DFT results

Na2ZnCl4 [Cmmm] by HSE06+BSE → binding energy of the lowest zero-momentum exciton 1.356 eV, excitation energy of the lowest-lying bright excitonic state 4.865 eV, index of refraction n at a wavelength of 589 nm accounting for electron-hole attraction 1.819
BaAlBO3F2 [P63/m] by HSE06+BSE → binding energy of the lowest zero-momentum exciton 1.582 eV, index of refraction n at a wavelength of 589 nm accounting for electron-hole attraction 1.705
Cs₂BeO₂ [I4/mmm, #139] by HSE06+BSE → binding energy of the lowest zero-momentum exciton 0.792 eV, index of refraction n at a wavelength of 589 nm accounting for electron-hole attraction 1.818
SiGeO4 [P1] by HSE06+BSE → binding energy of the lowest zero-momentum exciton 1.306 eV, excitation energy of the lowest-lying bright excitonic state 5.332 eV, index of refraction n at a wavelength of 589 nm accounting for electron-hole attraction 1.678
CaTlSCl [R3m, #160] by HSE06+BSE → binding energy of the lowest zero-momentum exciton 0.610 eV, excitation energy of the lowest-lying bright excitonic state 3.316 eV, index of refraction n at a wavelength of 589 nm accounting for electron-hole attraction 2.484
Cs3TlCl4 [I4/mmm] by HSE06+BSE → binding energy of the lowest zero-momentum exciton 1.210 eV, excitation energy of the lowest-lying bright excitonic state 3.761 eV, index of refraction n at a wavelength of 589 nm accounting for electron-hole attraction 1.874
β-silicon nitride, +1% (0001) biaxial strain by HSE06+BSE → binding energy of the lowest zero-momentum exciton 0.429 eV, index of refraction n at a wavelength of 589 nm accounting for electron-hole attraction 2.061; vs expt.: Si3N4 (β, P63/m): refractive index = 2.05 (at 589 nm, least principal value, depends strongly on additives or impurities); unstrained Si3N4 (γ (spinel type), Fd-3m): exciton binding energy = 0.6 eV
Cs₃RbN₆Br₂ [P4, #75], in the Cs₃RbN₆I₂ lattice by HSE06+BSE → binding energy of the lowest zero-momentum exciton 2.461 eV
SiC3O8 [C2] by HSE06+BSE → binding energy of the lowest zero-momentum exciton 1.712 eV, excitation energy of the lowest-lying bright excitonic state 7.958 eV, index of refraction n at a wavelength of 589 nm accounting for electron-hole attraction 1.773
double perovskite Ba2ScNbO6 [Fm-3m] by HSE06+BSE → binding energy of the lowest zero-momentum exciton 0.514 eV, index of refraction n at a wavelength of 589 nm accounting for electron-hole attraction 2.324
K2HfCl2I4 [C2/m] by G0W0+BSE → binding energy of the lowest zero-momentum exciton 0.997 eV, excitation energy of the lowest-lying bright excitonic state 3.537 eV, index of refraction n at a wavelength of 589 nm accounting for electron-hole attraction 1.977
ZrMo2O8 [Pmn21] by HSE06+BSE → binding energy of the lowest zero-momentum exciton 1.286 eV, excitation energy of the lowest-lying bright excitonic state 3.603 eV, index of refraction n at a wavelength of 589 nm accounting for electron-hole attraction 2.059
calcium selenate [I4̄, #82] by HSE06+BSE → binding energy of the lowest zero-momentum exciton 3.232 eV, excitation energy of the lowest-lying bright excitonic state 4.748 eV, index of refraction n at a wavelength of 589 nm accounting for electron-hole attraction 1.518
monoclinic barium carbonate [P2₁/m, #11] by HSE06+BSE → binding energy of the lowest zero-momentum exciton 2.323 eV, index of refraction n at a wavelength of 589 nm accounting for electron-hole attraction 1.748; vs expt.: BaCO3 (witherite, Pnma): refractive index = 1.6 (powder, pigment, direction-averaged)
sodium selenate [I4̄2m, #121], in the Na₂TeO₄ lattice by HSE06+BSE → binding energy of the lowest zero-momentum exciton 3.112 eV, excitation energy of the lowest-lying bright excitonic state 4.220 eV, index of refraction n at a wavelength of 589 nm accounting for electron-hole attraction 1.560; vs expt.: unstrained Na2SeO4 (Fddd): refractive index = 1.534 (powder, at 589 nm, greatest principal value, grain immersion)
SrCdS₂O₈ [P3̄m1, #164] by HSE06+BSE → binding energy of the lowest zero-momentum exciton 1.076 eV, index of refraction n at a wavelength of 589 nm accounting for electron-hole attraction 1.688
double perovskite strontium aluminum tantalate [Fm3̄m, #225], +1% (110) biaxial strain by HSE06+BSE → binding energy of the lowest zero-momentum exciton 0.678 eV, index of refraction n at a wavelength of 589 nm accounting for electron-hole attraction 2.119
ordered KCl₀.₅Br₀.₅ [R3̄m, #166] by HSE06+BSE → binding energy of the lowest zero-momentum exciton 0.993 eV, excitation energy of the lowest-lying bright excitonic state 4.715 eV, index of refraction n at a wavelength of 589 nm accounting for electron-hole attraction 1.746
Ba₂CN₂Br₂ [C2/m, #12], -1% (001) biaxial strain by HSE06+BSE → binding energy of the lowest zero-momentum exciton 1.145 eV, index of refraction n at a wavelength of 589 nm accounting for electron-hole attraction 1.997
calcium fluoride [P4₂/mnm, #136] by HSE06+BSE → binding energy of the lowest zero-momentum exciton 1.690 eV, excitation energy of the lowest-lying bright excitonic state 7.600 eV, index of refraction n at a wavelength of 589 nm accounting for electron-hole attraction 1.516; vs expt.: CaF2 (Fm-3m): exciton binding energy = 1 eV (single crystal, from exciton peak to conduction band bottom, spectra accuracy about 0.6 eV, X-ray emission/quantum yield spectra); CaF2 (fluorite): refractive index = 1.434 (single crystal, average index)
hafnium oxide [Pbcn, #60], in the TiO₂ lattice by HSE06+BSE → binding energy of the lowest zero-momentum exciton 0.526 eV, index of refraction n at a wavelength of 589 nm accounting for electron-hole attraction 2.151; vs expt.: unstrained HfO2 (phase not stated): refractive index = 1.95 (infrared)
BaHOBr [P63mc], on the lattice of SrHOBr by HSE06+BSE → binding energy of the lowest zero-momentum exciton 0.825 eV, index of refraction n at a wavelength of 589 nm accounting for electron-hole attraction 1.946
AlB₂N₃ [P6₃mc, #186], -1.5% (0001) biaxial strain by HSE06+BSE → binding energy of the lowest zero-momentum exciton 0.407 eV, excitation energy of the lowest-lying bright excitonic state 5.942 eV, index of refraction n at a wavelength of 589 nm accounting for electron-hole attraction 2.188
pyrite-type zinc peroxide by HSE06+BSE → binding energy of the lowest zero-momentum exciton 1.113 eV, excitation energy of the lowest-lying bright excitonic state 3.531 eV, index of refraction n at a wavelength of 589 nm accounting for electron-hole attraction 1.918
Na₂SnTeO₆ [R3, #146], uniaxially strained by -2% along [0001] by HSE06+BSE → binding energy of the lowest zero-momentum exciton 0.846 eV, index of refraction n at a wavelength of 589 nm accounting for electron-hole attraction 1.917
zinc-blende lithium fluoride by HSE06+BSE → binding energy of the lowest zero-momentum exciton 2.223 eV, excitation energy of the lowest-lying bright excitonic state 7.803 eV, index of refraction n at a wavelength of 589 nm accounting for electron-hole attraction 1.423; vs expt.: LiF (Fm-3m): exciton binding energy = 1800 meV, refractive index = 1.39 (at 580 nm)
BaSrScTaO6 [Cm] by HSE06+BSE → binding energy of the lowest zero-momentum exciton 0.513 eV, index of refraction n at a wavelength of 589 nm accounting for electron-hole attraction 2.241
LuScB₂O₆ [R3̄, #148], uniaxially strained by -0.5% along [0001] by HSE06+BSE (remark: doubtful) → binding energy of the lowest zero-momentum exciton 0.978 eV, excitation energy of the lowest-lying bright excitonic state 5.619 eV, index of refraction n at a wavelength of 589 nm accounting for electron-hole attraction 1.916
SiO2 [Cc], +0.8% biaxial strain in the (010) plane by HSE06+BSE → binding energy of the lowest zero-momentum exciton 1.312 eV, index of refraction n at a wavelength of 589 nm accounting for electron-hole attraction 1.534; vs expt.: unstrained SiO2 (tridymite, Cc): refractive index = 1.47 (at 589 nm, average over directions); unstrained SiO2 (α-quartz, P3121): exciton binding energy = 0.6 eV (single crystal, approximate, absorption edge minus first exciton peak)
ZnB₂GeO₆ [R3̄, #148] by HSE06+BSE → binding energy of the lowest zero-momentum exciton 0.578 eV, excitation energy of the lowest-lying bright excitonic state 5.666 eV, index of refraction n at a wavelength of 589 nm accounting for electron-hole attraction 1.930
gallium niobate [C2/m, #12], +4.5% (010) biaxial strain by HSE06+BSE → binding energy of the lowest zero-momentum exciton 0.977 eV, excitation energy of the lowest-lying bright excitonic state 4.755 eV, index of refraction n at a wavelength of 589 nm accounting for electron-hole attraction 2.150
KAuSe₂O₈ [P1̄, #2] by HSE06+BSE → binding energy of the lowest zero-momentum exciton 2.653 eV, excitation energy of the lowest-lying bright excitonic state 2.727 eV